Simulation summary

| Formula | Symmetry | System | Theory | Volume [Å³/atom] | measured |
|---|---|---|---|---|---|
| Pb3Bi2Te6 | R-3m, rhombohedral | - | rVV10 | 36.0 | - |
| BaMg7O8 | P-6m2, hexagonal | - | AM05 | 11.4 | - |
| NaCdP | F-43m, cubic | - | DFT (LDA) | 20.3 | - |
| Sn7Ge3PbSi | P3m1, trigonal | under 4.5 GPa | DFT-PBEsol | 28.5 | - |
| TiMo3 | P4/mmm, tetragonal | - | PET-OMAD-S (machine-learned potential) | 15.2 | - |
| Mg4ZnO5 | Immm, orthorhombic | (010)-plane biaxial strain: -1% | DFT-r2SCAN | 9.2 | - |
| In3GaAlP5 | R3m, rhombohedral | - | DFT-PBEsol | 23.3 | - |
| Pb5Si3 | Amm2, orthorhombic | - | HISS | 31.5 | - |
| CePdBi | P6_3/mmc, hexagonal | - | HISS | 25.9 | - |
| CuAlS2 | P63/mmc | +2.4% uniaxial strain along [11-20] | r²SCAN+D3(BJ)-ATM | 18.5 | unstrained CuAlS2 (I-42d): volume = 18.57 Å³/atom (diffraction) |
| CoPd2Ni | P4/mmm | - | EAM (force field) | 13.2 | - |
| Sr2H4SeS3 | Cm, monoclinic | ε_[001] = -1%, uniaxial | r²SCAN+D3(BJ) | 22.3 | - |
| WV2Ru5 | Fmm2 | - | r²SCAN+SOC | 13.8 | - |
| Au3Cu5 | Cmmm, orthorhombic | under 3 GPa | PET-MAD-S 1.6 (machine-learned potential) | 13.6 | - |
| BaLa2Zn2 | Cmmm, orthorhombic | - | DFT-PBEsol | 30.5 | - |
| B2NP | I-42d, tetragonal | under 6 GPa | DFT-PBEsol | 8.3 | - |